Simulation summary

compound & symmetry & system & functional & remark & ΔE_f [eV per atom] & expt. \\
\hline
TiSn2S6 & C2/m & sheet, 1 layer & PBE+D3(BJ) & - & -0.68 & - \\
InAuS3 & Cc & - & PET-MAD-S 1.6 (machine-learned potential) & - & -0.37 & - \\
ZnSb₂ & Pa3̄, cubic & - & optB88-vdW & doubtful: it includes the strain energy of another functional's geometry & 0.23 & - \\
ZnMgCdO₃ & P1, triclinic & - & MACE-MPA-0 (machine-learned potential) & - & -1.80 & - \\
CuAgF₄ & P2₁/c, monoclinic & - & PET-MAD-S 1.6 (machine-learned potential) & - & -1.54 & - \\
LuZr & Cm & - & PET-OMat-S (machine-learned potential) & - & 0.04 & - \\
Sn₃Ge₅ & Cm, monoclinic & - & PET-MAD-S 1.6 (machine-learned potential) & - & 0.10 & - \\
MoWS₃Se & Cm, monoclinic & - & PET-MAD-S 1.6+D3(BJ) (machine-learned potential) & - & -0.96 & - \\
titanium tetrabromide & P2/c, monoclinic & - & PET-MAD-S 1.6+D3(BJ) (machine-learned potential) & - & -1.56 & TiBr4 (Pa-3): formation enthalpy -1.278 eV/atom (powder, 298.15 K, calorimetry of the direct reaction of titanium with bromine) \\
K2Ga3 & I4/mmm & - & PBE & doubtful: it includes the strain energy of another functional's geometry & -0.11 & - \\
YCd4SbS4 & P4/mmm & - & MACE-MPA-0 (machine-learned potential) & - & -0.63 & - \\
Al₄GaInN₆ & R3, rhombohedral & - & LDA & doubtful: it includes the strain energy of another functional's geometry & -1.45 & - \\
InGaSe2 & P-3m1 & sheet, 1 layer & PET-OMat-S+D3(BJ) (machine-learned potential) & - & -0.44 & - \\
Zn₄SSeTe₂ & P3m1, trigonal & - & SevenNet-l3i5 (machine-learned potential) & - & -0.57 & - \\
BiSb₃Te₆ & Cm, monoclinic & - & SevenNet-0+D3(BJ) (machine-learned potential) & - & -0.17 & - \\
Al₈Cu₂PtIr & P422, tetragonal & - & PBE & doubtful: it includes the strain energy of another functional's geometry & -0.43 & - \\
CuPt-ordered Ga2PAs & R3m & - & PBE & - & -0.37 & - \\
SnCa₆GeO₂ & Fm3̄m, cubic & - & r2SCAN+rVV10 & doubtful: it includes the strain energy of another functional's geometry & -1.80 & - \\
platinum digermanide & Pnnm, orthorhombic & - & r2SCAN & doubtful: it includes the strain energy of another functional's geometry & -0.33 & - \\
Ge₂NPO & Cc, monoclinic & - & AM05 & doubtful: it includes the strain energy of another functional's geometry & -0.34 & - \\
SiGe2N4 & P1 & - & PBE & doubtful: it includes the strain energy of another functional's geometry & -0.39 & - \\
In₈CuCoPd₂ & P422, tetragonal & - & PET-OMat-S (machine-learned potential) & - & -0.17 & - \\
Al₂Ga₂InAs₅ & R3m, rhombohedral & - & PET-OMAD-S (machine-learned potential) & - & -0.32 & - \\
InNa₅S₄ & P2₁/m, monoclinic & - & PBEsol & - & -1.02 & - \\
BaGaSn4 & P3m1 & - & PBEsol & - & -0.34 & - \\
GeZnSnO₄ & Imma, orthorhombic & - & optB88-vdW & - & -1.52 & - \\
Al₄PAs₃ & Pm, monoclinic & - & PBEsol & - & -0.46 & - \\
NiCuSe2S2 & P2/m & - & LDA & doubtful: it includes the strain energy of another functional's geometry & -0.27 & - \\
In3GaTeSe3 & Cm & - & PBE+D3(BJ) & - & -0.43 & - \\
TaZrHf₂Se₈ & C2/m, monoclinic & - & PET-MAD-S 1.6 (machine-learned potential) & doubtful: it includes the strain energy of another functional's geometry & -1.36 & - \\
titanium dioxide & P6₂22, hexagonal & - & LDA & doubtful: it includes the strain energy of another functional's geometry & -3.17 & TiO2 (rutile, P42/mnm): formation enthalpy -942 kJ/mol (298 K) \\
Sn₃SiC₄ & P4̄3m, cubic & - & PBEsol & - & 0.56 & - \\